Task: estimate the HSE06 hybrid DFT result for LiScO2 (space group R-3m).
Answer: theoretical energy gap 5.65 eV

Task: estimate the HSE06 hybrid DFT result for Sc2MoO4(TeO3)2 (space group P21/c).
Answer: theoretical energy gap 4.12 eV

Task: estimate the HSE06 hybrid DFT result for RbInTe2 (space group R-3m).
Answer: theoretical energy gap 1.00 eV

When Sr2FeTaO6 (alloy, Pnma) is measured, the band gap is 2.08 eV (nanostructure, diffuse reflectance).
Task: estimate the r²SCAN+U result for Sr2FeTaO6 (space group P21/c).
Answer: theoretical energy gap 2.68 eV

Q: What does DD-r²SCANH with spin-orbit coupling give for Sr2LuNbO6 double perovskite?
A: The theoretical energy gap is 5.75 eV.

Task: estimate the HSE06+D3 result for Na3BP2 (space group P21/c).
Answer: theoretical energy gap 2.68 eV

As measured, In0.75Al0.25P (alloy, P63mc) has a band gap of 2.05 eV (nanostructure, 300 K, cathodoluminescence).
Q: What does HSE06 hybrid DFT give for ordered In0.75Al0.25P (space group I-42m)?
A: The theoretical energy gap is 2.05 eV.

Task: estimate the HSE06 hybrid DFT result for HfWO4 (space group Cmmm).
Answer: theoretical energy gap 0.73 eV